First-principles data

formula & symmetry & method & remark & result & measured \\
\hline
orthorhombic Cs2Se3 & Cmc21 & DFT-PBE & doubtful & average high-frequency dielectric constant 4.763; zero-frequency electronic refractive index (directional average) 2.182 & - \\
BaSr2Cl6 & P-6 & DFT-PBEsol & - & average high-frequency dielectric constant 3.415; zero-frequency electronic refractive index (directional average) 1.848; double refraction (ne − no) -0.026 & - \\
tetragonal Rb2SnBr2Cl4 & I4/mmm & DFT-PBEsol & - & average high-frequency dielectric constant 3.159; zero-frequency electronic refractive index (directional average) 1.777 & - \\
orthorhombic LiMgVO4 & Cmcm & DFT-PBE & - & average high-frequency dielectric constant 3.566; zero-frequency electronic refractive index (directional average) 1.888 & - \\
MgAl2Se4 spinel & - & PBEsol+U & - & average high-frequency dielectric constant 6.947; zero-frequency electronic refractive index (directional average) 2.636; double refraction (ne − no) 0.000 & - \\
TlAgAl2F8 & I4/mmm & DFT-PBEsol & - & average high-frequency dielectric constant 2.751; zero-frequency electronic refractive index (directional average) 1.659 & - \\
Sc3In2N5 & C2/m & DFT-PBEsol & - & average high-frequency dielectric constant 9.321 & - \\
V4Co4SnSi3 & P-43m & DFT-PBE & doubtful & average high-frequency dielectric constant 29.71; zero-frequency electronic refractive index (directional average) 5.450 & - \\
trigonal SnGe5C6 & P31m & DFT-PBEsol & - & average high-frequency dielectric constant 8.268; zero-frequency electronic refractive index (directional average) 2.876; double refraction (ne − no) 0.057 & - \\
cubic ordered ZnTe0.25Se0.75 & P-43m & PBE+U & doubtful & average high-frequency dielectric constant 7.626 & - \\
cubic Cd2HF3 & Pn-3m & DFT (r2SCAN) & - & average high-frequency dielectric constant 3.314; zero-frequency electronic refractive index (directional average) 1.821; double refraction (ne − no) 0.000 & - \\
t-hafnia & - & DFT-PBE & - & average high-frequency dielectric constant 5.024; zero-frequency electronic refractive index (directional average) 2.241; double refraction (ne − no) -0.119 & HfO2 (phase not stated): electronic permittivity 4 (refractive index squared), refractive index 1.95 (infrared) \\
trigonal MgSn2Br6 & P-31m & DFT (LDA) & doubtful & average high-frequency dielectric constant 5.787; zero-frequency electronic refractive index (directional average) 2.405 & - \\
monoclinic CdHgZn2S4 & Pm & DFT-PBEsol & doubtful & average high-frequency dielectric constant 7.291 & - \\
tetragonal lithium tetraselenophosphate & I-42m & RPBE+D3 & - & average high-frequency dielectric constant 4.965; zero-frequency electronic refractive index (directional average) 2.228 & - \\
rhombohedral BaAl2B2O7 & R32 & DFT-PBE & - & average high-frequency dielectric constant 2.498; zero-frequency electronic refractive index (directional average) 1.581; double refraction (ne − no) -0.081 & electronic permittivity 2.3 (along c, square of the refractive index at the longest measured wavelength) \\